Simulation summary

lithium cyanamide (I4/mmm) / DFT-PBEsol (remark: without LO-TO splitting) / highest zone-center phonon 2062 cm⁻¹; vs expt.: highest zone-centre phonon 2035 cm⁻¹ (powder, diffuse-reflectance FTIR)
Zn2GaAl (C2/m), at 8 GPa / DFT-PBEsol / volume 14.2 Å³ per atom
Ba3Sr3Se2Te4 (C2) / DFT-PBEsol / formation energy -1.84 eV per atom
barium phosphide (P-3m1) / PET-OMat-S (machine-learned potential) / formation energy -0.97 eV per atom; vs expt.: Ba3P2 (phase not stated): formation enthalpy -118 kcal/mol, or -1.023 eV/atom (298 K)
Cu2ZnBr4 (I-42m) / SCAN+rVV10 / volume 24.5 Å³ per atom
Co2PtNiAlSi (I212121), -1.5% biaxial (100) strain at constant perpendicular cell length / DFT-r2SCAN / lowest optical phonon at the zone centre (negative if imaginary) 95.85 cm⁻¹
LaCr2Si2C (P4/mmm), uniaxial [001] strain of +1% / r2SCAN+rVV10 / volume 14.5 Å³ per atom
GeCu2O4 (Fddd) / rMS-RPBEl / magnetic moment 0.00 μB per atom
BaGeAs2O8 (C2/m), +1% biaxial strain in the (001) plane / DFT-HSE06 / lowest optical phonon at the zone centre (negative if imaginary) 50.56 cm⁻¹
NaMoTl2F6 (Fm-3m) / DFT-HSE06 / lowest optical phonon at the zone centre (negative if imaginary) 23.08 cm⁻¹
BaCa8As6 (R-3) / MACE-MPA-0 (machine-learned potential) / formation energy -1.16 eV per atom
Zr3C2 (P-3m1) / PET-MAD-S 1.6 (machine-learned potential) / volume 16.0 Å³ per atom
HfNb2MoO6 (R3) / DFT-r2SCAN (remark: without LO-TO splitting) / highest zone-center phonon 624 cm⁻¹
RbAu2PSe4 (I222) / r2SCAN-L / hole mass (harmonic mean over directions) 0.666 m_e
ordered In0.5Al0.5N (Pmc21), (010)-plane biaxial strain: -2.4% / HSE03 / calculated smallest direct gap 2.377 eV; vs expt.: In0.5Al0.5N (alloy, wurtzite, P63mc): optical gap 2.56 eV (film, sputtered on sapphire, degenerate n-type 10^20-10^21 cm-3, Burstein-Moss shifted)
Co2NiSn3 (C2/m), keeping the Co2NiAl3 lattice / HISS+SOC / calculated band gap 0.00 eV
MgGeN2 (P63/mmc) / OFR2 / electron effective mass 0.19 electron masses
ordered AlP0.2As0.2Sb0.6 (Imm2), under an applied pressure of 2 GPa / SevenNet-l3i5+D3(BJ) (machine-learned potential) / volume 25.2 Å³ per atom
V2WIn (P4/mmm) / DFT-HSE06 (remark: doubtful: a missing or small moment may come from starting with too little spin, or none; without LO-TO splitting) / highest zone-center phonon 284 cm⁻¹
A15 V3Ir (Pm-3n), +2.4% biaxial strain in the (111) plane / DFT-HSE06 / volume 13.6 Å³ per atom; vs expt.: unstrained V3Ir (Pm-3n): volume 13.70 Å³/atom (diffraction)
Al2BP3 (P3m1), under an applied pressure of 6 GPa / rSCAN / calculated smallest direct gap 1.708 eV
HfRuIrAl (F-43m) / DFT-r2SCAN / formation energy -1.04 eV per atom
Zr4GeSi (I422) / DFT-r2SCAN / phonon-limited resistivity at 300 K 21.5 μΩ cm
CdHgZn5Te7 (R3m) / DFT-r2SCAN / lowest optical phonon at the zone centre (negative if imaginary) 17.85 cm⁻¹